Calculated properties

We ran r2SCAN on IrRhP2S2 (P21) (remark: doubtful) and found that its CBM effective mass is 1.39 m_e.

We ran r2SCAN on Y3Mg2In (P4/mmm) (same cell size and shape as Y3Ag2In) and found that its phonon-limited in-plane resistivity ρ_ab at 300 K is 46.41 μΩ-cm, its ρ_ph(300 K) along c is 57.86 μΩ-cm, its EPC constant λ is 0.377 and its electronic mean free path ℓ at 300 K is 3.601 nm.

When Ga5PAsSb3 (R3m) is calculated with PBEsol, the lowest ω_opt(Γ) (< 0 if imaginary) is 34.87 1/cm.

We ran WC on NbVF6 (I4/mmm) (+3% biaxial strain in the (001) plane) and found that its D(E) averaged from about 0.4 eV below to about 0.4 eV above E_F is 0.496 states/eV per atom and its largest atomic spin magnetic moment is 2.390 μB.

When LaYPd2 (P4/mmm) is calculated with r2SCAN, the resistivity–mean free path product in the basal plane is 9.602 10⁻¹⁶ Ω m² and the product of resistivity and electron mean free path along the c direction is 11.48 10⁻¹⁶ Ω m².

We ran HISS+SOC on MgIr3 (Imm2) (at 6 GPa) and found that its D(E) averaged from about 0.2 eV below to about 0.2 eV above E_F is 0.352 states/eV per atom and its average v_F is 6.642 10⁵ m/s.

When α-V2O5 (Pmmn) is calculated with r2SCAN (remark: doubtful: two programs disagree under PBEsol), the unit-cell parameter c is 4.373 Å and the d_min(O–first shell) is 1.573 Å. As measured, V2O5 (Pmmn) has a = 11.493, b = 3.562, c = 4.369 Å (powder X-ray diffraction, on the paper's own axes).

When Cu2SnCl6 (R3) ((0001) plane strained biaxially by +3%) is calculated with r2SCAN+D3(BJ) (remark: without LO-TO splitting), the top zone-centre optical mode is 281 1/cm.

We ran vdW-DF3-opt1 on Na3Nb2BiO9 (P-3m1) and found that its computed smallest valence-to-conduction band gap at the same k-point is 1.818 eV.

When W2SiC (Imm2) is calculated with r2SCAN, the lowest ω_opt(Γ) (< 0 if imaginary) is 149.4 1/cm.

We ran optB86b-vdW on CaAlInO4 (P21/m) and found that its heat of formation is -2.68 eV atom⁻¹.

When ScSH (P-6m2) is calculated with MN15, the computed smallest valence-to-conduction band gap at the same k-point is 3.387 eV.

We ran HSE06 on 2H-carborundum (P63mc) (under +3% shear between [1-100] and [11-20]) and found that its computed band gap E_g is 3.16 eV. Experimentally, unstrained SiC (2H, P63mc) has a band gap of 3.2 eV.

We ran LAK on Al3NiPt4 (I4/mmm) (remark: doubtful: it includes the strain energy of another functional's geometry) and found that its heat of formation is -0.83 eV atom⁻¹.

We ran r2SCAN on zinc tin trioxide (C2/m) and found that its mean atomic volume is 12.2 Å3/atom.

We ran vdW-DF2 on HgPb2I2Cl2 (Cm) and found that its heat of formation is -1.07 eV atom⁻¹.